{"formula": "SrTiO3", "sg": "P4/mbm", "xc": "DFT (LDA)", "atomic volume [Å³ per atom]": 12, "measured": "SrTiO3 (Pm-3m): volume = 11.85 Å³/atom (diffraction)"}
{"formula": "PtCu", "sg": "I4₁/amd, #141", "xc": "MACE-MPA-0 (machine-learned potential)", "atomic volume [Å³ per atom]": 14}
{"formula": "GaGe₂SbSe₅", "sg": "P3m1, #156", "xc": "rev-vdW-DF2", "atomic volume [Å³ per atom]": 24}
{"formula": "Hf₂Ti₃N₅", "sg": "Immm, #71", "case": "(010) biaxial strain, ε = +1.5%", "xc": "PET-OMAD-S (machine-learned potential)", "atomic volume [Å³ per atom]": 10}
{"formula": "TaW", "sg": "R-3m, #166", "xc": "EAM (force field)", "atomic volume [Å³ per atom]": 18}
{"formula": "SrAl₄", "sg": "I4/mmm, #139", "xc": "DFT-PBE", "atomic volume [Å³ per atom]": 22}
{"formula": "Ag₂SeP", "sg": "R-3m, #166", "case": "at 2.5 GPa", "xc": "DFT-PBE", "atomic volume [Å³ per atom]": 19}
{"formula": "Hf₂S₃Se", "sg": "Imm2, #44", "xc": "MACE-MPA-0 (machine-learned potential)", "atomic volume [Å³ per atom]": 24}
{"formula": "P₂V₂O₇", "sg": "P2₁/c, #14", "xc": "PBE+U", "atomic volume [Å³ per atom]": 12}
{"formula": "K₄SnS₄", "sg": "P-43m, #215", "case": "(001) biaxial strain, ε = +1.5%", "xc": "PBEsol+D3(BJ)", "atomic volume [Å³ per atom]": 28}
{"formula": "Mg₂Zn₃O₅", "sg": "R3m, #160", "xc": "DFT-PBEsol", "atomic volume [Å³ per atom]": 12}
{"formula": "Sr₂ZrTiO₆", "sg": "P4mm, #99", "xc": "r2SCAN+rVV10", "atomic volume [Å³ per atom]": 13}
{"formula": "27R-SiC", "sg": "R3m", "case": "+2% uniaxial strain along [1-100]", "xc": "EDIP (force field)", "atomic volume [Å³ per atom]": 10, "measured": "unstrained SiC (27-layer polytype, R3m): volume = 10.34 Å³/atom (diffraction)"}
{"formula": "Ca₂OF₂", "sg": "Cmmm, #65", "xc": "PET-OMat-S (machine-learned potential)", "remark": "doubtful: it relaxed to a cell whose proportions differ from the given one's by over 8%", "atomic volume [Å³ per atom]": 16}
{"formula": "Ru₇Ni₃", "sg": "Amm2, #38", "xc": "PET-OMat-S (machine-learned potential)", "atomic volume [Å³ per atom]": 13}
{"formula": "Ga7AlP8", "sg": "P3m1", "case": "-2% biaxial strain in the (0001) plane", "xc": "PET-MAD-S 1.6+D3(BJ) (machine-learned potential)", "atomic volume [Å³ per atom]": 19}
{"formula": "Ba₂Sn", "sg": "Pnma, #62", "case": "+1.5% uniaxial deformation along [001]", "xc": "MACE-MPA-0 (machine-learned potential)", "atomic volume [Å³ per atom]": 44}
{"formula": "RuCoNi₂Si₈", "sg": "P2/m, #10", "xc": "DFT (LDA)", "atomic volume [Å³ per atom]": 13}
{"formula": "Cu2SiP2", "sg": "Pmmm", "case": "at 5 GPa", "xc": "DFT-PBE", "atomic volume [Å³ per atom]": 15}
{"formula": "NaLaHf2O6", "sg": "Fm-3m", "xc": "DFT (LDA)", "atomic volume [Å³ per atom]": 13}
{"formula": "MgZn₅O₆", "sg": "P-4m2, #115", "case": "-0.75% uniaxial deformation along [100]", "xc": "rigid-ion Morse (force field)", "atomic volume [Å³ per atom]": 12}
{"formula": "KBiZr₂O₆", "sg": "Amm2, #38", "xc": "DFT-PBEsol", "atomic volume [Å³ per atom]": 14}
{"formula": "Ba₂BiTaO₆", "sg": "Pmm2, #25", "xc": "DFT-PBEsol", "atomic volume [Å³ per atom]": 17}
{"formula": "MgMnTi₂O₆", "sg": "R3, #146", "xc": "DFT-PBE", "atomic volume [Å³ per atom]": 11}